Computed values

MgN₂Ti (R3̄m, no. 166)
functional: DFT-r2SCAN
shear modulus: 170.2 GPa
Young's modulus: 405 GPa

CGaMn₂ (P6₃/mmc, no. 194)
functional: DFT-r2SCAN
shear modulus: 94 GPa
Young's modulus: 237 GPa

vanadium sesquioxide (Pbca, no. 61)
functional: r²SCAN+U
shear modulus: 96 GPa
Young's modulus: 251 GPa
measured: V2O3 (α-Al2O3 type (trigonal), R-3c): shear modulus 80.18 GPa (single crystal, 273 K, Hill average, ultrasonic pulse)

ZrTa2N2 (R-3m)
functional: DFT-PBEsol
shear modulus: 124.5 GPa
Young's modulus: 326 GPa

vacancy-ordered double perovskite I₆Rb₂Zr
functional: r²SCAN+rVV10
shear modulus: 7 GPa
Young's modulus: 19 GPa

LaFeSiH (Pnma)
functional: DFT-r2SCAN
shear modulus: 45 GPa
Young's modulus: 113 GPa

sodium cuprate(III) (Fd3̄m, no. 227)
functional: r²SCAN+U
shear modulus: 83 GPa
Young's modulus: 205 GPa

B₂Fe₄SiW (I4/mcm, no. 140)
functional: DFT-r2SCAN
shear modulus: 119 GPa
Young's modulus: 298 GPa

A15 IrNb₃
functional: DFT-r2SCAN
shear modulus: 111 GPa
Young's modulus: 288 GPa

GaIr₂Mn₄Os (P4/mmm, no. 123)
functional: DFT-r2SCAN
shear modulus: 103 GPa
Young's modulus: 261 GPa

Al₈Fe₄Y (I4/mmm, no. 139)
functional: DFT-r2SCAN
shear modulus: 89 GPa
Young's modulus: 213 GPa

Cr₇MnSi₁₆ (P4/mmm, no. 123)
functional: DFT-r2SCAN
shear modulus: 184.4 GPa
Young's modulus: 429 GPa

CrLiO₆Si₂ (C2/c, no. 15)
functional: r²SCAN+U+rVV10
shear modulus: 79 GPa
Young's modulus: 198 GPa

ErMn₂ (P6₃/mmc, no. 194)
functional: DFT-r2SCAN
shear modulus: 45 GPa
Young's modulus: 107 GPa

V5Fe10Ga4Si (I4/m)
functional: DFT-r2SCAN
shear modulus: 101 GPa
Young's modulus: 250 GPa

AlMnRh₂ (P4/mmm, no. 123)
functional: DFT-r2SCAN
shear modulus: 93 GPa
Young's modulus: 241 GPa

Co3MoN4 (P-43m)
functional: DFT-PBEsol
shear modulus: 37 GPa
Young's modulus: 106 GPa

Fe₂Mn₃Ni₄O₁₆Si₃ (R3m, no. 160)
functional: DFT-r2SCAN
shear modulus: 83 GPa
Young's modulus: 219 GPa

Ba₂Sb (I4/mmm, no. 139)
functional: r²SCAN+rVV10
shear modulus: 12 GPa
Young's modulus: 31 GPa

germanium nitride (I4̄2m, no. 121)
functional: DFT-r2SCAN
shear modulus: 91 GPa
Young's modulus: 230 GPa
measured: Ge3N4 (Fd-3m): shear modulus 188 GPa (laser ultrasonics)

Ca2PbTe3 (I4/mmm)
functional: r²SCAN+rVV10
shear modulus: 26 GPa
Young's modulus: 65 GPa

Fe₃GaTi₂ (P6₃/mmc, no. 194)
functional: DFT-r2SCAN
shear modulus: 85 GPa
Young's modulus: 212 GPa

Mn₄Nb₃Si₄Zr (Pm, no. 6)
functional: DFT-r2SCAN
shear modulus: 109 GPa
Young's modulus: 265 GPa

AlFe₁₆Si₁₁Ti₄ (I4/mmm, no. 139)
functional: DFT-r2SCAN
shear modulus: 166 GPa
Young's modulus: 410 GPa